DFT results

Sr2Rh3Ga5 [Ibam] was studied in r2SCAN meta-GGA, where its worst-axis ρ0λ equals 26.9 ×10⁻¹⁶ Ω m².
In experiments on BaCu2SnS4 (P31), the Debye temperature is 275.4 K (polycrystal, calorimetric, T^3 term of low-temperature heat capacity). BaCu2SnS4 [C2] was studied in r2SCAN meta-GGA, where its bulk/shear modulus ratio equals 2.11, its longitudinal wave speed cL equals 3.81 km s⁻¹, its vt equals 2.05 km s⁻¹, its Debye velocity equals 2.29 km s⁻¹, its Debye temperature θD equals 236 K and its minimum phonon thermal conductivity equals 0.53 W/m-K.